DFT results

Al4As3Sb (space group Cm)
functional: SCAN0
computed widest gap near the Fermi level: 2.613 eV
computed gap between filled and empty levels: 2.613 eV

Ca3AsP2 (space group P-62m), neutral vacancy on the P sublattice (VP), 36-atom cell
functional: HSE
computed widest gap near the Fermi level: 0.651 eV
net spin moment of the cell: 1 μB
largest spin moment on one atom: 0.035 μB

scheelite-type zirconium orthogermanate, Bi dopant on a Zr site (BiZr), 25% Bi
functional: HSEsol
remark: doubtful: the moment doesn't fit the electron count, so bands are partly filled on this k-mesh
computed widest gap near the Fermi level: 3.417 eV
computed gap between filled and empty levels: 0.000 eV
net spin moment of the cell: 0.750 μB
largest spin moment on one atom: 0.175 μB

Hf4SnS3Se7 (space group P3m1)
functional: PBE0
computed widest gap near the Fermi level: 1.591 eV
computed gap between filled and empty levels: 1.591 eV

wurtz-stannite Cu2CdSiS4, Ti dopant on a Cd site (TiCd), 1 in 4
functional: HSE
computed widest gap near the Fermi level: 1.780 eV
computed gap between filled and empty levels: 1.780 eV
net spin moment of the cell: 2 μB
largest spin moment on one atom: 1.576 μB
lab value: undoped Cu2CdSiS4 (Pmn21): optical gap = 2.52 eV (at an unstated temperature, by diffuse reflectance spectroscopy)

alpha-PbO2-type manganous fluoride, Al dopant on a Mn site (AlMn), 1 in 8
functional: GGA-PBEsol
remark: doubtful: the moment doesn't fit the electron count, so bands are partly filled on this k-mesh
computed widest gap near the Fermi level: 1.479 eV
computed gap between filled and empty levels: 0.000 eV
lab value: undoped MnF2 (rutile, P42/mnm): band gap = 9.0 eV

Ba2Sr2Sb2O (space group I4/mmm), Bi dopant on a Sb site (BiSb), 1 in 10
functional: r²SCAN0
computed widest gap near the Fermi level: 2.006 eV
computed gap between filled and empty levels: 2.006 eV

Ac3O4I (space group P4/mmm), Se dopant on an I site (SeI), 1 in 4
functional: HSE
computed widest gap near the Fermi level: 3.422 eV
computed gap between filled and empty levels: 0.000 eV
net spin moment of the cell: 1 μB
largest spin moment on one atom: 0.767 μB